Simulation summary

Compound; Symmetry; System; Method; Remark; Result; experiment
Hf3Zr3N4; C2/m; -; PET-OMAD-S (machine-learned potential); -; lowest optical phonon frequency at Γ (imaginary shown as negative) 93.78 cm^-1; -
defect chalcopyrite CdGa2Se4; I-4, tetragonal; -; PBE; -; B_0 32 GPa; bulk modulus 42 GPa (defect chalcopyrite, high-pressure X-ray diffraction)
ordered W0.75Mo0.25Se2; Pmm2, orthorhombic; +1.5% uniaxial strain along [010]; PBE+D3(BJ); -; "maximum first-shell W–neighbour separation r_max 2.537 Å; average strain perpendicular to the loading direction -0.072 %"; -
ordered Ge0.7Si0.3; R3m, rhombohedral; +1.5% uniaxial strain along [0001]; PBE; doubtful: the gap is so narrow that the bands may be inverted; electron band mass 0.13 m0; -
ordered Sn0.5Si0.5O2; Pmma, orthorhombic; -; PBE; -; formation enthalpy -2.0 eV/atom; -
GeTiO3; P4mm, tetragonal; -; GW (G0W0@PBE); -; calculated energy gap 3.0 eV; -
Nb3TiO8; Cmmm, orthorhombic; -3% uniaxial strain along [010]; PBE; -; "density of states N(E) averaged over approximately E_F ± 0.4 eV 0.586 states/eV per atom; strain energy 13.03 meV/atom; uniaxial stress (+ tensile, − compressive) -11.05 GPa"; -
Cu2ZnSnS4; I-4, tetragonal; -0.75% uniaxial strain along [001]; PBEsol; doubtful: the gap is so narrow that the bands may be crossed or inverted; calculated energy gap 0.1 eV; -
alpha-WSi2; -; -1.6% biaxial strain in the (001) plane; PBE; -; "unit-cell edge length a 3.178 Å; c 7.917 Å; crystallographic density D_x 9.972 g cm⁻³; mean nearest-neighbor separation 2.603 Å; shortest Si nearest-neighbour distance 2.603 Å; maximum first-shell Si–neighbour separation r_max 2.645 Å"; "unstrained WSi2 (C11, tetragonal, I4/mmm): a = 3.211, c = 7.829 Å; unstrained WSi2 (tetragonal, I4/mmm): density 9.87 g/cm³ (theoretical density)"
La2PtAlSn2; Imm2, orthorhombic; -; rev-vdW-DF2; -; atomic volume 27 Å³ per atom; -
ordered Ga0.5Al1.5O3; R32, rhombohedral; R32 order with 38% unlike pairs; MACE-MPA-0+D3(BJ) (machine-learned potential); -; ΔE relative to the R3 configuration 1.842 meV/atom; -
L12 Ni3Ge; -; -; revTPSS; doubtful: it includes the strain energy of another functional's geometry; formation enthalpy -0.4 eV/atom; formation enthalpy -117 kJ/mol, or -0.303 eV/atom